{"formula": "ilmenite-type LiNbO3", "sg": "R-3", "case": "neutral Nb interstitial, 40-atom cell", "xc": "HSE06@PBE", "calculated widest gap near the Fermi level [eV]": 2.703, "calculated gap between filled and empty levels [eV]": 0.689, "net spin moment of the cell [μB]": 0.996, "largest spin moment on one atom [μB]": 0.216, "measured": "undoped LiNbO3 (trigonal, R3c): band gap 4.0 eV"}
{"formula": "wurtzite MgTe", "xc": "LDA+SOC", "calculated widest gap near the Fermi level [eV]": 1.965, "calculated gap between filled and empty levels [eV]": 1.965, "measured": "band gap 3.49 eV (β, wurtzite, direct)"}
{"formula": "MgZnO2", "sg": "Cmmm", "xc": "PBE+D3(BJ)", "calculated widest gap near the Fermi level [eV]": 2.003, "calculated gap between filled and empty levels [eV]": 2.003, "measured": "MgZnO2 (alloy, P63mc): band gap 4.5 eV (film)"}
{"formula": "Zn6Te5Se", "sg": "P31m", "case": "In substituting for Zn (site 3 of 3), 5.56% In", "xc": "PBEsol", "calculated widest gap near the Fermi level [eV]": 0.928, "calculated gap between filled and empty levels [eV]": 0.000}
{"formula": "ZnS", "sg": "R3m", "xc": "PBEsol", "calculated widest gap near the Fermi level [eV]": 2.118, "calculated gap between filled and empty levels [eV]": 2.118, "measured": "ZnS (phase not stated): band gap 3.6 eV (300 K)"}
{"formula": "Hf2Si3C5", "sg": "Cm", "case": "vanadium at the Hf position (site 1 of 2), 1 in every 6 substituted", "xc": "AM05", "remark": "doubtful: the moment doesn't fit the electron count, so bands are partly filled on this k-mesh", "calculated widest gap near the Fermi level [eV]": 0.294, "calculated gap between filled and empty levels [eV]": 0.000}
{"formula": "CdZn2Se3", "sg": "P3m1", "case": "neutral Zn vacancy (site 2 of 2), 24-atom cell", "xc": "PBEsol", "calculated widest gap near the Fermi level [eV]": 0.981, "calculated gap between filled and empty levels [eV]": 0.000}
{"formula": "SrLiSbS3", "sg": "P21/c", "xc": "PBE0", "calculated widest gap near the Fermi level [eV]": 3.090, "calculated gap between filled and empty levels [eV]": 3.090}
{"formula": "ordered In0.5Ga0.5S", "sg": "Pmn21", "case": "neutral In monovacancy (VIn), cell size N_atoms = 32", "xc": "PBEsol", "remark": "doubtful: the moment doesn't fit the electron count, so bands are partly filled on this k-mesh", "calculated widest gap near the Fermi level [eV]": 1.067, "calculated gap between filled and empty levels [eV]": 0.000}
{"formula": "ordered Ge0.125Si0.875", "sg": "P-43m", "case": "Al at the Ge position (AlGe), 1 in every 8 substituted", "xc": "revPBE", "calculated widest gap near the Fermi level [eV]": 0.445, "calculated gap between filled and empty levels [eV]": 0.000}
{"formula": "4H-SiC", "sg": "P63mc", "case": "neutral Si interstitial, 32-atom cell", "xc": "r²SCAN", "calculated widest gap near the Fermi level [eV]": 0.376, "calculated gap between filled and empty levels [eV]": 0.000, "measured": "undoped SiC (4H, P63mc): band gap 3.26 eV (indirect)"}
{"formula": "LiNaAsPN4", "sg": "I-4", "xc": "r²SCAN+D4", "calculated widest gap near the Fermi level [eV]": 4.744, "calculated gap between filled and empty levels [eV]": 4.744}
{"formula": "NaSbO2", "sg": "C2/c", "xc": "LDA", "calculated widest gap near the Fermi level [eV]": 1.312, "calculated gap between filled and empty levels [eV]": 1.312}
{"formula": "ordered W0.5Mo0.5S0.5Te1.5", "sg": "P3m1", "case": "neutral Te monovacancy (VTe) (site 2 of 3), cell size N_atoms = 24", "xc": "HSE06", "calculated widest gap near the Fermi level [eV]": 0.613, "calculated gap between filled and empty levels [eV]": 0.613}
{"formula": "rock-salt SrS", "sg": "Fm-3m", "case": "Cl substituting for S, 1 in 16", "xc": "HSE06", "calculated widest gap near the Fermi level [eV]": 3.118, "calculated gap between filled and empty levels [eV]": 0.000, "net spin moment of the cell [μB]": 1, "largest spin moment on one atom [μB]": 0.017, "measured": "undoped SrS (rock salt, Fm-3m): band gap 4.3 eV (indirect)"}
{"formula": "ordered Mg0.75Cd0.125Zn0.125O", "sg": "P4/mmm", "xc": "HSE06", "calculated widest gap near the Fermi level [eV]": 2.947, "calculated gap between filled and empty levels [eV]": 2.947}
{"formula": "ordered CuIn0.5Ga0.5O2", "sg": "P-3m1", "case": "neutral Ga monovacancy (VGa), cell size N_atoms = 32", "xc": "HSE06", "remark": "doubtful", "calculated widest gap near the Fermi level [eV]": 0.450}
{"formula": "HfZrSi2O8", "sg": "I-4m2", "case": "neutral O vacancy (site 2 of 2), 36-atom cell", "xc": "HSE06@PBE", "calculated widest gap near the Fermi level [eV]": 4.350, "calculated gap between filled and empty levels [eV]": 4.350}
{"formula": "AlNaAsI", "sg": "Fmmm", "case": "Se at the I position (SeI), +1% biaxial strain in the (010) plane (indexed on the ordered cell), 12.5% Se doping", "xc": "PBE+D3", "calculated widest gap near the Fermi level [eV]": 1.129, "calculated gap between filled and empty levels [eV]": 0.000}
{"formula": "ordered In0.75Ga0.25Se0.5S0.5", "sg": "P3m1", "xc": "HSE06@PBE", "calculated widest gap near the Fermi level [eV]": 1.349, "calculated gap between filled and empty levels [eV]": 1.349}
{"formula": "Ag2O", "sg": "Cmme", "case": "Pb at the Ag position (PbAg) (site 1 of 2), doped at 1 in 16, biaxially strained by +1.6% in the (110) plane", "xc": "LDA", "calculated widest gap near the Fermi level [eV]": 0.510, "calculated gap between filled and empty levels [eV]": 0.000, "measured": "undoped Ag2O (Pn-3m): band gap 1.2 eV"}
{"formula": "InCu2LaO4", "sg": "P-1", "case": "Hg at the In position (HgIn), 1 in every 4 substituted", "xc": "HSE06", "calculated widest gap near the Fermi level [eV]": 1.627, "calculated gap between filled and empty levels [eV]": 0.355, "net spin moment of the cell [μB]": 1, "largest spin moment on one atom [μB]": 0.426}
{"formula": "SnSi13", "sg": "R3", "xc": "LAK", "calculated widest gap near the Fermi level [eV]": 1.153, "calculated gap between filled and empty levels [eV]": 1.153}
{"formula": "Al16GeP15", "sg": "I-43m", "xc": "r²SCAN", "calculated widest gap near the Fermi level [eV]": 1.539, "calculated gap between filled and empty levels [eV]": 0.000}
{"formula": "ordered AlP0.5As0.5", "sg": "R3m", "case": "neutral Al on the As site (AlAs), biaxial ε_∥ = +1.2% in (0001) ({111} in cubic indices), 28 atoms/cell", "xc": "LDA", "calculated widest gap near the Fermi level [eV]": 0.534, "calculated gap between filled and empty levels [eV]": 0.000}
{"formula": "Ga2AlAs2P", "sg": "I-4m2", "xc": "PBE", "calculated widest gap near the Fermi level [eV]": 1.080, "calculated gap between filled and empty levels [eV]": 1.080}
{"formula": "Sn2HfSe6", "sg": "C2/m", "xc": "LAK", "calculated widest gap near the Fermi level [eV]": 0.545, "calculated gap between filled and empty levels [eV]": 0.545}
{"formula": "cubic perovskite MnKF3", "case": "Cu at the Mn position (CuMn), with 25% copper", "xc": "HSE06", "remark": "not the ground state", "calculated widest gap near the Fermi level [eV]": 3.195, "calculated gap between filled and empty levels [eV]": 0.000, "net spin moment of the cell [μB]": 14, "largest spin moment on one atom [μB]": 4.555}
{"formula": "TiSrO3", "sg": "P4mm", "case": "neutral Li interstitial (Li_i), cell size N_atoms = 40", "xc": "PBE", "calculated widest gap near the Fermi level [eV]": 1.959, "calculated gap between filled and empty levels [eV]": 0.000, "measured": "undoped TiSrO3 (Pm-3m): band gap 3.22 eV (ellipsometry)"}
{"formula": "ordered W0.75Mo0.25Se2", "sg": "P-6m2", "xc": "HSEsol", "calculated widest gap near the Fermi level [eV]": 1.410, "calculated gap between filled and empty levels [eV]": 1.410}
{"formula": "Mg2Zn2SSe3", "sg": "P3m1", "case": "Al substituting for Zn (next to 4 Se), 25% Al", "xc": "r²SCAN", "calculated widest gap near the Fermi level [eV]": 1.314, "calculated gap between filled and empty levels [eV]": 0.000}
{"formula": "ordered Hf0.75Zr0.25O2", "sg": "Amm2", "case": "neutral O monovacancy (VO) (site 1 of 6), cell size N_atoms = 24", "xc": "PBE", "calculated widest gap near the Fermi level [eV]": 2.708, "calculated gap between filled and empty levels [eV]": 1.325}